rhombohedral Si2CGe in R3m, #160, (11-20) surface, thickness t = 6.7 Å / r2SCAN meta-GGA (remark: doubtful: the cells may differ in a second way, such as a distortion that only some of them made, so their differences needn't come from the stated change) / density of states at the Fermi level 0.170 states/eV per atom
ferroelectric LiNbO3, (11-20) surface, thickness t = 10.4 Å / DFT (PBE) / electron affinity χ 3.51 eV; vs lab value: LiNbO3 (R3c): electron affinity = 1.5 eV
Li2MgAg3 in P-3m1 / DFT (PBE) / B_0 49 GPa
NiAl, (110) film, with a thickness of about 8 Å / DFT-LDA / vacuum work function 4.94 eV
orthorhombic TiNiSi in Pnma, #62 / DFT-LDA (remark: doubtful: it includes the strain energy of another functional's geometry) / E_form -0.89 eV atom⁻¹
monoclinic CdCN2 in C2/m, #12 / DFT (PBEsol) / volume per atom 13.1 A^3/atom; vs lab value: CdCN2 (R-3m): volume = 13.10 Å³/atom (diffraction)
monoclinic ordered Hf0.5Ti0.5O2 in P2/c, #13 / r2SCANh / computed E_gap 4.18 eV; vs lab value: Hf0.5Ti0.5O2 (orthorhombic, Pbcn): optical gap = 3.42 eV (film, as deposited, indirect allowed transition, XPS Hf:Ti 0.48:0.52, optical absorption)
VWMoSi6 in Fmm2, neutral W-on-Si antisite (next to 3 Mo, 5 Si, 1 V and 1 W), 27-atom cell, from the pure elements / r2SCAN+SOC (remark: doubtful: it includes the strain energy of another functional's geometry) / E_f 2.78 eV
orthorhombic PbGe3O8 in Immm, #71, neutral germanium monovacancy (V_Ge) (site 2 of 2), 24-atom supercell, referenced to the pure elements / DFT (PBEsol) / E_f 10.92 eV
orthorhombic NbW2ReS8 in Pmm2, #25 / rev-vdW-DF2 / E_form -0.91 eV atom⁻¹
In4PN3 in P-43m, neutral In-on-P antisite, 32-atom cell / DFT (PBE) / average displacement of first-nearest-neighbor atoms away from the defect site 0.214 Å / largest displacement magnitude among host-lattice atoms 0.214 Å
orthorhombic In3GaSbBi3 in Pmm2, #25 / r2SCAN+D3(BJ) (remark: doubtful: it includes the strain energy of another functional's geometry) / E_form 0.03 eV atom⁻¹